When cubic Sr₂AlNbO₆ [Fm-3m] is calculated with HSE06 hybrid DFT, the calculated minimum direct band gap is 4.53 eV and the calculated fundamental gap including spin–orbit effects is 4.49 eV.
We ran HSE06 hybrid DFT on rhombohedral Bi₃AsTe₃S₃ [R3m] and found that its calculated minimum direct band gap is 0.40 eV.
We ran HSE06 hybrid DFT on monoclinic Ag₃VO₄ [C2/c] and found that its calculated minimum direct band gap is 2.45 eV.
We ran HSE06 hybrid DFT on LaB2O4Cl [P-1] and found that its calculated minimum direct band gap is 6.69 eV.
When monoclinic KBi₅Nb₄O₁₈ [Cm] is calculated with HSE06 hybrid DFT, the calculated minimum direct band gap is 4.05 eV.
When orthorhombic ordered Mg₀.₅Zn₀.₅S [Pna2₁] is calculated with HSE06 hybrid DFT, the calculated minimum direct band gap is 3.96 eV, the crystal density is 2.99 g/cm^3 and the energy relative to the most stable decomposition products is 14 meV atom⁻¹.
We ran HSE06 hybrid DFT on orthorhombic SrAlH₅ [Pnma] and found that its calculated minimum direct band gap is 4.25 eV and its calculated fundamental gap including spin–orbit effects is 4.22 eV.
We ran HSE06 hybrid DFT on tetragonal Ca₄Al₆CrO₁₆ [I-4] and found that its calculated minimum direct band gap is 4.26 eV.
When trigonal RbAu₃Se₂ [P-3m1] is calculated with r²SCANh, the calculated minimum direct band gap is 2.75 eV, the calculated fundamental gap including spin–orbit effects is 2.11 eV, the crystal density is 7.74 g/cm^3 and the energy relative to the most stable decomposition products is -39 meV atom⁻¹.
When BeAl2O4 (Pnma) is measured, the band gap is 9.0 eV (chrysoberyl, single crystal). When orthorhombic BeAl₂O₄ [Pnma] is calculated with HSE06 hybrid DFT, the calculated minimum direct band gap is 8.34 eV.
We ran HSE06 hybrid DFT on monoclinic RbBi₄Se₇ [C2/m] and found that its calculated minimum direct band gap is 1.49 eV and its calculated fundamental gap including spin–orbit effects is 0.98 eV.
We ran HSE06 hybrid DFT on hexagonal Cd(SeH)Br [P6₃mc] and found that its calculated minimum direct band gap is 2.83 eV and its calculated fundamental gap including spin–orbit effects is 2.69 eV.
In experiments on ZnS (F-43m), the band gap is 3.7 eV (295 K, optical transmission). When 15R-ZnS is calculated with HSE06 hybrid DFT, the calculated minimum direct band gap is 3.43 eV.
We ran HSE06 hybrid DFT on monoclinic Ni(SCN)₂ [C2/m] and found that its calculated minimum direct band gap is 3.18 eV.
We ran HSE06 hybrid DFT on orthorhombic La₂CoO₄ [Cmce] and found that its calculated minimum direct band gap is 3.07 eV and its calculated fundamental gap including spin–orbit effects is 3.05 eV.
We ran HSE06 hybrid DFT on La2HfO5 [Pnma] and found that its calculated minimum direct band gap is 5.62 eV and its calculated fundamental gap including spin–orbit effects is 5.56 eV.